Simulation summary

G0W0 from r²SCAN predicts that AlAsO$_{4}$ (Cmmm) has a minimum direct gap from r²SCAN-based G₀W₀ of 4.51 eV and an E$_{g}$,dir − E$_{g}$ (G0W0 on r2SCAN) of 0.00 eV.

G0W0 from r²SCAN gives sodium yttrium oxide (NaYO$_{2}$) (R-3m) a minimum direct gap from r²SCAN-based G₀W₀ of 6.89 eV and an E$_{g}$,dir − E$_{g}$ (G0W0 on r2SCAN) of 0.03 eV.

G0W0 from r²SCAN gives lithium cadmium selenide (Li$_{2}$CdSe$_{2}$) (P-4m2) a minimum direct gap from r²SCAN-based G₀W₀ of 3.13 eV and an E$_{g}$,dir − E$_{g}$ (G0W0 on r2SCAN) of 0.00 eV.

G0W0 from r²SCAN gives CsPO3 (Pnma) a minimum direct gap from r²SCAN-based G₀W₀ of 8.43 eV and an E$_{g}$,dir − E$_{g}$ (G0W0 on r2SCAN) of 0.06 eV.

G0W0 from r²SCAN predicts that Na$_{2}$ScO$_{2}$F (P-3m1) has a minimum direct gap from r²SCAN-based G₀W₀ of 7.56 eV and an E$_{g}$,dir − E$_{g}$ (G0W0 on r2SCAN) of 0.26 eV.

G0W0 from r²SCAN predicts that AlLiSe2 (Pna2_1) (start: r²SCAN) has a minimum direct gap from r²SCAN-based G₀W₀ of 5.01 eV and an E$_{g}$,dir − E$_{g}$ (G0W0 on r2SCAN) of 0.00 eV. Experiment gives it a band gap of 3.6 eV (powder, optical band gap).

G0W0 from r²SCAN gives PdO2 (P-3m1) (start: r²SCAN) a minimum direct gap from r²SCAN-based G₀W₀ of 2.33 eV and an E$_{g}$,dir − E$_{g}$ (G0W0 on r2SCAN) of 0.42 eV.

G0W0 from r²SCAN gives defect chalcopyrite CdAl2Se4 (I-4) a minimum direct gap from r²SCAN-based G₀W₀ of 3.71 eV and an E$_{g}$,dir − E$_{g}$ (G0W0 on r2SCAN) of 0.00 eV. As measured, CdAl2Se4 (I-4) has a band gap of 3.08 eV (13 K, optical energy gap).

G0W0 from r²SCAN predicts that sinhalite (MgAlBO$_{4}$) has a minimum direct gap from r²SCAN-based G₀W₀ of 10.08 eV and an E$_{g}$,dir − E$_{g}$ (G0W0 on r2SCAN) of 0.09 eV.

G0W0 from r²SCAN predicts that strontium magnesium sulfide (SrMgS$_{2}$) (R-3m) has a minimum direct gap from r²SCAN-based G₀W₀ of 4.89 eV and an E$_{g}$,dir − E$_{g}$ (G0W0 on r2SCAN) of 0.45 eV.

G0W0 from r²SCAN gives Sr$_{2}$SeCl$_{2}$ (P-3m1) a minimum direct gap from r²SCAN-based G₀W₀ of 5.72 eV and an E$_{g}$,dir − E$_{g}$ (G0W0 on r2SCAN) of 0.00 eV.

G0W0 from r²SCAN predicts that Zr$_{2}$Br$_{6}$Cl (C2/m) (start: r²SCAN) has a minimum direct gap from r²SCAN-based G₀W₀ of 1.81 eV and an E$_{g}$,dir − E$_{g}$ (G0W0 on r2SCAN) of 0.13 eV.

G0W0 from r²SCAN predicts that barium beryllium oxide (BaBe$_{3}$O$_{4}$) (P-62c) has a minimum direct gap from r²SCAN-based G₀W₀ of 6.85 eV and an E$_{g}$,dir − E$_{g}$ (G0W0 on r2SCAN) of 0.11 eV.

G0W0 from r²SCAN gives Ba$_{2}$HfSiO$_{6}$ (Fm-3m) a minimum direct gap from r²SCAN-based G₀W₀ of 6.35 eV and an E$_{g}$,dir − E$_{g}$ (G0W0 on r2SCAN) of 0.00 eV.

G0W0 from r²SCAN predicts that MgAl2Se2S2 (R-3m) (start: r²SCAN) has a minimum direct gap from r²SCAN-based G₀W₀ of 3.39 eV and an E$_{g}$,dir − E$_{g}$ (G0W0 on r2SCAN) of 0.84 eV.

G0W0 from r²SCAN gives 2H-SiC (start: r²SCAN) a minimum direct gap from r²SCAN-based G₀W₀ of 5.40 eV and an E$_{g}$,dir − E$_{g}$ (G0W0 on r2SCAN) of 1.89 eV. Measurements on SiC (3C, F-43m) find a smallest direct gap of 6.0 eV (298 K).

G0W0 from r²SCAN predicts that zircon-type TaBO$_{4}$ (start: r²SCAN) has a minimum direct gap from r²SCAN-based G₀W₀ of 5.66 eV and an E$_{g}$,dir − E$_{g}$ (G0W0 on r2SCAN) of 0.04 eV.

G0W0 from r²SCAN predicts that lithium beryllium oxide (Li$_{2}$BeO$_{2}$) (I-42d) has a minimum direct gap from r²SCAN-based G₀W₀ of 9.98 eV and an E$_{g}$,dir − E$_{g}$ (G0W0 on r2SCAN) of 0.00 eV.